According to SCAN, Cu₂OS in R3̄m has a density of states within about 0.2 eV of the Fermi level of 0.521 states/eV per atom and a mean Fermi velocity of 4.786 10⁵ m/s.

According to PET-OMAD-S (machine-learned potential), ordered Ta₁.₅Nb₀.₅O₅ in Pm (+4.5% biaxial strain in the (100) plane) has an energy relative to the unstrained cell of 71.46 meV/atom and a mean in-plane stress, positive in tension of 17.29 GPa.

At the DFT (PBEsol) level, Ge5Sn in P3m1 shows a density of 5.369 g/cm³, a mean distance to the nearest neighbour of 2.489 Å, a lattice constant a of 4.124 Å, a lattice constant c of 10.12 Å and a mean distance from the Sn site to its 4 nearest neighbours of 2.594 Å.

According to DFT (PBEsol), C49 hafnium disilicide has a volume of 15.9 Å³/atom. When HfSi2 (Cmcm) is measured, the volume is 16.23 Å³/atom (diffraction).

At the DFT (r2SCAN) level, C15 MgZn₂ shows a volume of 16.0 Å³/atom. In experiments on MgZn2 (P63/mmc), the volume is 16.23 Å³/atom (diffraction).

According to DFT (PBEsol), CuInAl in Amm2 (+1% uniaxial strain along [100]) has a density of states within about 0.4 eV of the Fermi level of 0.342 states/eV per atom.

According to PBE0@PBE, RbNaO8Cl2 in R3m has a calculated band gap of 7.11 eV.

At the SevenNet-l3i5+D3(BJ) (machine-learned potential) level, AgBiSCl₂ in Cmcm shows a volume of 23.5 Å³/atom. Experiment gives AgBiSCl2 (Cmcm) a volume of 24.02 Å³/atom (diffraction).

According to DFT (PBEsol), BaSrF4 in P4/nmm has a formation energy of -3.96 eV/atom.

According to PBEsol+D3(BJ)-ATM, lithium hydroxide (LiOH) in P4/nmm (-2.4% uniaxial strain along [110]) (remark: without LO-TO splitting) has a highest zone-center phonon frequency of 3735 cm-1. Experimentally, unstrained LiOH (P4/nmm) has a highest zone-centre phonon of 3678 cm⁻¹ (powder, infrared absorption).

At the DFT (PBEsol) level, CuRh₂O₄ in Fd3̄m (+1% biaxial strain in the (001) plane) shows a net magnetic moment of 0.11 μB/atom.

According to DFT (PBE), ordered Sc₀.₅In₀.₅N in R3̄m (remark: doubtful: it includes the strain energy of another functional's geometry) has a formation energy of -0.77 eV/atom.

At the WC level, delta-niobium mononitride (remark: without LO-TO splitting) shows a highest zone-center phonon frequency of 400 cm-1.

At the DFT (PBE) level, CoCu5Sn6 in P-3m1 (-1% uniaxial strain along [1-100]) shows a lattice constant a of 4.109 Å, a lattice constant c of 15.35 Å, a density of 7.996 g/cm³, a mean distance to the nearest neighbour of 2.613 Å, a shortest distance from Co to its first shell of neighbours of 2.519 Å and a longest distance from Co to its first shell of neighbours of 2.643 Å.

At the DFT (PBEsol) level, Zr₄CAs₄ in I4/mmm (-3.6% biaxial strain in the (001) plane, other dimensions held) shows a lowest optical phonon at the zone centre (negative if imaginary) of -93.70 cm⁻¹.

According to MACE-MPA-0 (machine-learned potential), InBa₂NbO₆ in P4/mmm (at 3 GPa) has a volume of 14.7 Å³/atom.